formula; symmetry; case; lab value; functional; result
indium thallium selenide InTlSe2; #140; (001) biaxial strain, ε = +0.75%; unstrained InTlSe2 (I4/mcm): volume = 27.90 Å³/atom (diffraction); PET-OMAD-S (machine-learned potential); volume 26.3 Å³ per atom
AlPO4 tridymite; #186; (0001) biaxial strain, ε = +2.4%; -; PBE+D4; "energy relative to the unstrained cell 12.92 meV/atom; mean in-plane stress, positive in tension 4.803 GPa"
palladium sulfide PdS2; #61; ε = -3% along [001], all other strain components zero; -; PBE+D3(BJ); density of states within about 0.4 eV of the Fermi level 0.245 states/eV per atom
NbP; I41md; +1.5% biaxial strain in the (100) plane, other dimensions held; unstrained NbP (non-centrosymmetric tetragonal, I41md): band gap = 0 eV (metallic, no gap); MS2; calculated band gap 0.00 eV
ScCo6InN2; P4/mmm; -; -; DFT (PBE); calculated band gap 0.00 eV
monoclinic HfO2; #14; -; smallest direct gap = 5.61 eV (monoclinic, powder, 300 K, diffuse reflectance); DFT (PBEsol); calculated smallest direct gap 4.148 eV
SbNiS3; #12; at p = 3 GPa; -; optB86b-vdW; density of states within about 0.2 eV of the Fermi level 0.466 states/eV per atom
Ge2Si5C; #25; -; -; DFT (PBEsol); "lattice constant a 3.704 Å; lattice constant b 7.427 Å; lattice constant c 5.229 Å; density 3.436 g/cm³; mean distance to the nearest neighbour 2.159 Å; shortest distance from Si to its first shell of neighbours 1.923 Å"
yttrium cadmium selenide Y2CdSe4; #156; at p = 1 GPa; -; DFT (PBE); electron effective mass 0.80 electron masses
yttrium titanium oxide YTiO3; #221; cell parameters taken from YAlO3; unstrained YTiO3 (orthorhombic GdFeO3-type perovskite, Pnma): saturation moment per atom = 0.16 μB (single crystal, magnetometry); DFT (PBE); magnetic moment 0.00 μB per atom
Cu6SnMoS8; Pm; -0.5% biaxial strain in the (001) plane; -; DFT (PBEsol); "longest distance from Sn to its first shell of neighbours 2.424 Å; strain normal to the (001) plane 0.584 %"
strontium ruthenium tin oxide Sr2RuSnO6; #87; -; -; DFT (PBEsol); volume 12.7 Å³ per atom
ScVAs2; R-3m; +1.6% biaxial strain in the (0001) plane; -; DFT (PBEsol); "lattice constant a 3.780 Å; lattice constant c 17.46 Å; density 5.666 g/cm³; mean distance to the nearest neighbour 2.590 Å; shortest distance from V to its first shell of neighbours 2.554 Å; longest distance from V to its first shell of neighbours 2.554 Å"
ordered PdSe0.5Te0.5; -; free-standing 2D crystal; -; DFT (PBEsol); "mean distance to the nearest neighbour 2.504 Å; height between the outermost atoms 2.744 Å; lattice constant a 4.271 Å; mean distance from the Pd site to its 8 nearest neighbours 2.781 Å"
intermetallic NbSn2; #70; -; volume = 22.12 Å³/atom (diffraction); PET-MAD-S 1.6 (machine-learned potential); volume 22.4 Å³ per atom
gold copper indium antimonide Au2Cu2InSb; #107; -; -; MACE-MPA-0 (machine-learned potential); "elastic constant C44 18.55 GPa; Poisson's ratio (Hill average) 0.387; longitudinal speed of sound in a polycrystal 3.113 km/s; transverse speed of sound in a polycrystal 1.337 km/s; elastic Debye temperature 168.9 K"
In2NAs; #160; -; -; DFT (PBEsol); formation energy 0.12 eV per atom
hafnium tin oxide HfSnO4; #65; -; -; DFT (PBEsol); energy relative to the P-4m2 structure -64.73 meV/atom
CoPtGeSi; #26; uniaxial strain ∥ [100]: -1.5%; -; AM05; density of states within about 0.2 eV of the Fermi level 0.285 states/eV per atom
lithium titanium oxide Li2TiO3; #15; -; -; PET-MAD-S 1.6 (machine-learned potential); volume 8.6 Å³ per atom
Bi3SbTe6; #6; (001) biaxial strain, ε = +3%; -; PBE+D3(BJ); "lattice constant a 7.778 Å; lattice constant b 4.486 Å; lattice constant c 10.09 Å; density 7.389 g/cm³; mean distance to the nearest neighbour 3.091 Å; shortest distance from Bi to its first shell of neighbours 3.070 Å"
marcasite-type RuSb2; #58; (100) biaxial strain, ε = +1.5%; unstrained RuSb2 (Pnnm): volume = 21.05 Å³/atom (diffraction); DFT (PBEsol); volume 21.4 Å³ per atom
cubic AlN; #216; -; band gap = 5.34 eV (zinc blende, indirect); AM05; calculated band gap 3.16 eV
HgCd3S3Se; #156; -; -; DFT (PBE); "lattice constant a 4.257 Å; lattice constant c 13.89 Å; density 5.433 g/cm³; mean distance to the nearest neighbour 2.593 Å"